{"compound": "Ca2SnF8", "space_group": "C2/m", "method": "DFT-LDA", "formation enthalpy [eV/atom]": -3.52}
{"compound": "In₂BAlSb₄", "space_group": "Pm", "method": "PET-MAD-S 1.6 (machine-learned potential)", "remark": "without LO-TO splitting", "ω_max(Γ) [cm⁻¹]": 480}
{"compound": "LaFBrI", "space_group": "R3m", "method": "BEEF-vdW", "remark": "doubtful", "hole effective mass (harmonic mean over directions) [m₀]": 1.022}
{"compound": "RbCsIn₂Se₄", "space_group": "P6̄m2", "method": "r2SCAN meta-GGA", "static dielectric constant κ": 13.7}
{"compound": "MgTi₂B₆", "space_group": "P6/mmm", "method": "r2SCAN meta-GGA", "ρph(300 K) in the ab plane [micro-ohm cm]": 9.666, "c-axis resistivity due to electron-phonon scattering at room temperature [micro-ohm cm]": 13.96, "e-ph coupling constant": 0.262, "electron MFP at room temperature [nm]": 15.31}
{"compound": "CsY₂TlTe₄", "space_group": "P6̄m2", "method": "r2SCAN meta-GGA", "minimum optical phonon frequency ω_min at the Γ point (imaginary modes negative) [cm⁻¹]": 29.53}
{"compound": "InAu₂Sb", "space_group": "R3̄m", "method": "HSEsol", "atomic volume [A^3/atom]": 22.2}
{"compound": "ordered In₀.₅Al₀.₅", "space_group": "Cmcm", "method": "GAM", "atomic volume [A^3/atom]": 20.9}
{"compound": "SrCaTi2SnO8", "space_group": "Cm", "method": "GGA-PBEsol", "static dielectric constant κ": 38.9}
{"compound": "cuprous chromite", "space_group": "Cmcm", "system": "+3% [100] uniaxial strain", "method": "vdW-DF-cx+U", "net magnetization [μB/atom]": 0.00}
{"compound": "Mo₂Ir", "space_group": "I4/mmm", "method": "r2SCAN meta-GGA", "formation enthalpy [eV/atom]": -0.12}
{"compound": "ordered Sn₀.₅Ge₀.₅", "space_group": "P3̄m1", "system": "under an applied pressure of 1 GPa", "method": "HSE06 hybrid DFT", "remark": "without LO-TO splitting", "ω_max(Γ) [cm⁻¹]": 249}
{"compound": "Ti₃AlC", "space_group": "Pm3̄m", "system": "-1.2% equibiaxial strain in (001)", "method": "HSE06 hybrid DFT", "calculated VBM–CBM gap [eV]": 0.00}
{"compound": "PtPd2Ga", "space_group": "Fmmm", "method": "r2SCAN meta-GGA", "mass density [g cm⁻³]": 13.36, "⟨dNN⟩ [Å]": 2.561, "lattice parameter along the a axis [Å]": 7.440, "unit-cell parameter b [Å]": 7.730, "lattice parameter c [Å]": 8.262, "mean distance d_avg of the 12 nearest atoms from the Ga site [Å]": 2.777}
{"compound": "CaAuLi", "space_group": "Imm2", "method": "OFR2", "formation enthalpy [eV/atom]": -0.51}
{"compound": "thortveitite (scandium disilicate)", "method": "r2SCAN meta-GGA", "modulus of rigidity (Hill average) [GPa]": 78.22, "Young's modulus E in the Hill approximation [GPa]": 203.8, "νH": 0.303, "polycrystalline P-wave velocity [km/s]": 9.063, "transverse sound velocity vt of the polycrystalline aggregate [km/s]": 4.819, "Debye temperature ΘD from the average sound velocity [K]": 708.9, "measured": "Young's modulus 229 GPa (beta (type C), ceramic, 300 K, nanoindentation)"}